DFT results

formula & space group & case & experimental value & functional & incompressibility [GPa] \\
\hline
LaOs4Bi12 & Im-3 & - & - & PET-MAD-S 1.6 (machine-learned potential) & 82 \\
rhombohedral graphite (C) & - & initialized in form 2 of R-3m & C (diamond, Fd-3m): bulk modulus = 443 GPa & rev-vdW-DF2 & 159 \\
Ta2O5 & Pmmn & - & - & r2SCAN meta-GGA & 216 \\
MgZnSn$_4$O$_{10}$ & Amm2 & - & - & SevenNet-0 (machine-learned potential) & 133 \\
BaPbTi$_2$O$_6$ & Fm-3m & - & - & r2SCAN meta-GGA & 187 \\
NaLaSn$_2$O$_6$ & Imm2 & - & - & SevenNet-0 (machine-learned potential) & 134 \\
SrGa$_2$P$_2$ & P6$_3$/mmc & - & - & r2SCAN meta-GGA & 68 \\
AlVC$_2$ & P3m1 & - & - & PET-OMat-S (machine-learned potential) & 171 \\
Mg$_2$Cd$_4$S$_5$Se & P3m1 & - & - & PET-OMat-S (machine-learned potential) & 52 \\
CaTi$_2$SnO$_6$ & Fm-3m & - & - & GGA-PBEsol & 190 \\
ordered BaTe$_{0.25}$Se$_{0.75}$ & Pm-3m & - & - & GGA-PBE & 34 \\
LaPb$_3$ & Pm-3m & cell parameters taken from LaIn$_3$ & - & GGA-PBE & 76 \\